First-principles data

Calculations on Zn$_5$Hg$_2$CdTe$_8$ (space group Pm) with PET-OMat-S (machine-learned potential) yield a shear modulus (Hill average) of 17.46 GPa, a Young's modulus (Hill average) of 45.49 GPa, a Poisson's ratio (Hill average) of 0.302, a longitudinal speed of sound in a polycrystal of 3.201 km/s, a transverse speed of sound in a polycrystal of 1.704 km/s and an elastic Debye temperature of 178.3 K. With GFN1-xTB (tight binding), we obtain for Ga$_3$P$_2$As (space group I$\bar{4}$m2) a shear modulus (Hill average) of 35.22 GPa, a Young's modulus (Hill average) of 89.49 GPa, an elastic constant C11 of 118.0 GPa, an elastic constant C12 of 28.87 GPa, an elastic constant C13 of 48.19 GPa and an elastic constant C33 of 98.40 GPa. Calculations on PbLiSc$_4$ (space group P$\bar{6}$m2) with SevenNet-0 (machine-learned potential) yield a shear modulus (Hill average) of 8.30 GPa, a Young's modulus (Hill average) of 23.71 GPa, an elastic constant C11 of 72.56 GPa, an elastic constant C12 of 66.73 GPa, an elastic constant C13 of 29.30 GPa and an elastic constant C33 of 98.88 GPa. With PET-MAD-S 1.6 (machine-learned potential), we obtain for ZnCd$_4$MgS$_6$ (space group P3m1) a shear modulus (Hill average) of 17.82 GPa, a Young's modulus (Hill average) of 48.75 GPa, an elastic constant C11 of 84.17 GPa, an elastic constant C12 of 50.65 GPa, an elastic constant C13 of 45.41 GPa and an elastic constant C33 of 101.8 GPa. With PW91, we obtain for Al$_3$NAs$_2$ (space group I$\bar{4}$m2) a shear modulus (Hill average) of 47.69 GPa, a Young's modulus (Hill average) of 121.0 GPa, an elastic constant C11 of 166.9 GPa, an elastic constant C12 of 44.52 GPa and an elastic constant C13 of 64.87 GPa. Calculations on PbGe$_9$ (space group R3m) with MACE-MPA-0 (machine-learned potential) yield a shear modulus (Hill average) of 30.35 GPa, a Young's modulus (Hill average) of 78.45 GPa, an elastic constant C11 of 109.3 GPa, an elastic constant C12 of 41.39 GPa, an elastic constant C13 of 37.31 GPa and an elastic constant C33 of 115.9 GPa. Calculations on barium titanate (space group Pm$\bar{3}$m) (in the PbTiO$_3$ lattice) with DFT (PBEsol) yield a shear modulus (Hill average) of 130.4 GPa, a Young's modulus (Hill average) of 324.8 GPa, an elastic constant C11 of 378.8 GPa, an elastic constant C12 of 129.6 GPa and an elastic constant C44 of 134.3 GPa. In the lab, unstrained BaTiO3 (P4mm) shows a shear modulus of 37 GPa (298 K). In the lab, unstrained BaTiO3 (cubic, Pm-3m) shows a Young's modulus of 120 GPa (ceramic, above Tc), a C11 of 214 GPa, a C12 of 140 GPa and a C44 of 119 GPa. Calculations on hexagonal-diamond germanium with GFN1-xTB (tight binding) yield a shear modulus (Hill average) of 32.34 GPa, a Young's modulus (Hill average) of 84.08 GPa, an elastic constant C11 of 117.6 GPa, an elastic constant C12 of 53.55 GPa, an elastic constant C13 of 39.37 GPa and an elastic constant C33 of 129.9 GPa. Measurements on Ge (Fd-3m) find a shear modulus of 52 GPa (300 K) and a Young's modulus of 130 GPa. Calculations on rock-salt lead selenide with PET-MAD-S 1.6 (machine-learned potential) yield a shear modulus (Hill average) of 22.01 GPa, a Young's modulus (Hill average) of 57.19 GPa, an elastic constant C11 of 111.6 GPa, an elastic constant C12 of 15.48 GPa, an elastic constant C44 of 12.24 GPa and a Poisson's ratio (Hill average) of 0.299. As measured, it has a shear modulus of 25.4 GPa, a Young's modulus of 64.8 GPa, a C11 of 123.7 GPa (300 K), a C12 of 19 GPa (cubic), a C44 of 15.91 GPa (298 K) and a Poisson's ratio of 0.29 (300 K, from measured sound speeds, ultrasonic pulse-echo). With DFT (PBE), we obtain for spinel cadmium stannate a shear modulus (Hill average) of 35.60 GPa, a Young's modulus (Hill average) of 97.51 GPa, an elastic constant C11 of 160.6 GPa, an elastic constant C12 of 106.6 GPa, an elastic constant C44 of 42.87 GPa and a Poisson's ratio (Hill average) of 0.370. Calculations on AlAgCoAs (space group Pm) with PET-OMat-S (machine-learned potential) yield a shear modulus (Hill average) of 31.48 GPa and a Young's modulus (Hill average) of 85.40 GPa. With r2SCAN meta-GGA, we obtain for ScAlO3 (space group R32) a shear modulus (Hill average) of 112.2 GPa, a Young's modulus (Hill average) of 287.3 GPa, an elastic constant C11 of 394.7 GPa, an elastic constant C12 of 165.7 GPa and an elastic constant C13 of 129.9 GPa. As measured, ScAlO3 (perovskite, Pnma) has a shear modulus of 140 GPa (isotropic aggregate). With PET-MAD-S 1.6 (machine-learned potential), we obtain for AuCu3Sn4 (space group C2/m) a shear modulus (Hill average) of 28.29 GPa, a Young's modulus (Hill average) of 76.30 GPa, a Poisson's ratio (Hill average) of 0.348, a longitudinal speed of sound in a polycrystal of 3.664 km/s, a transverse speed of sound in a polycrystal of 1.767 km/s and an elastic Debye temperature of 218.8 K. With MACE-MPA-0 (machine-learned potential), we obtain for RuBiO$_3$ (space group R3c) a shear modulus (Hill average) of 36.32 GPa, a Young's modulus (Hill average) of 99.23 GPa, an elastic constant C11 of 211.4 GPa, an elastic constant C12 of 155.1 GPa, an elastic constant C13 of 92.65 GPa and an elastic constant C33 of 116.0 GPa. Calculations on GaSc$_2$N$_3$ (space group P$\bar{3}$m1) with DFT-LDA yield a shear modulus (Hill average) of 127.2 GPa, a Young's modulus (Hill average) of 322.0 GPa, an elastic constant C11 of 447.6 GPa, an elastic constant C12 of 140.3 GPa and an elastic constant C13 of 109.3 GPa. With MACE-MPA-0 (machine-learned potential), we obtain for TiZrLaLiO$_6$ (space group P2/m) a shear modulus (Hill average) of 91.85 GPa and a Young's modulus (Hill average) of 232.1 GPa. Calculations on GaIn$_2$AsSb$_2$ (space group P3m1) with DFT-LDA (remark: doubtful) yield a shear modulus (Hill average) of 25.84 GPa, a Young's modulus (Hill average) of 66.63 GPa, an elastic constant C11 of 89.55 GPa, an elastic constant C12 of 37.93 GPa, an elastic constant C13 of 29.35 GPa and an elastic constant C33 of 102.5 GPa. With DFT (PBE), we obtain for AlSc$_2$N$_3$ (space group I$\bar{4}$m2) a shear modulus (Hill average) of 54.57 GPa, a Young's modulus (Hill average) of 146.3 GPa, an elastic constant C11 of 261.4 GPa, an elastic constant C12 of 66.12 GPa and an elastic constant C13 of 131.6 GPa. Calculations on Ta$_5$Hf$_2$C$_7$ (space group I4/mmm) with SevenNet-0 (machine-learned potential) yield a shear modulus (Hill average) of 136.3 GPa, a Young's modulus (Hill average) of 356.5 GPa, an elastic constant C11 of 478.6 GPa, an elastic constant C12 of 287.8 GPa, an elastic constant C13 of 157.1 GPa and an elastic constant C33 of 613.9 GPa. With DFT (PBEsol), we obtain for In6AlP3Sb4 (space group R3m) (remark: doubtful) a shear modulus (Hill average) of 21.13 GPa, a Young's modulus (Hill average) of 55.79 GPa, an elastic constant C11 of 80.56 GPa, an elastic constant C12 of 42.89 GPa, an elastic constant C13 of 30.04 GPa and an elastic constant C33 of 98.45 GPa. Calculations on zinc-blende titanium carbide (space group F$\bar{4}$3m) with DFT (PBEsol) yield a shear modulus (Hill average) of 33.60 GPa, a Young's modulus (Hill average) of 94.72 GPa, an elastic constant C11 of 195.4 GPa, an elastic constant C12 of 164.3 GPa and an elastic constant C44 of 55.95 GPa. Experiment gives TiC (face centered cubic, Fm-3m) a shear modulus of 186 GPa. Experiment gives TiC (rocksalt, Fm-3m) a Young's modulus of 430 GPa. Calculations on rock-salt indium monoselenide (space group Fm$\bar{3}$m) with SevenNet-l3i5 (machine-learned potential) yield a shear modulus (Hill average) of 17.13 GPa, a Young's modulus (Hill average) of 45.83 GPa, an elastic constant C11 of 82.47 GPa, an elastic constant C12 of 29.29 GPa, an elastic constant C44 of 12.67 GPa and a Poisson's ratio (Hill average) of 0.338. With SevenNet-l3i5 (machine-learned potential), we obtain for Zn7S3Se2Te2 (space group Imm2) a shear modulus (Hill average) of 21.35 GPa and a Young's modulus (Hill average) of 56.96 GPa. Calculations on In$_2$TlP$_3$ (space group P3m1) with PBE+D3(BJ) (remark: doubtful) yield a shear modulus (Hill average) of 26.78 GPa, a Young's modulus (Hill average) of 69.92 GPa, an elastic constant C11 of 101.9 GPa, an elastic constant C12 of 44.12 GPa, an elastic constant C13 of 33.85 GPa and an elastic constant C33 of 111.5 GPa.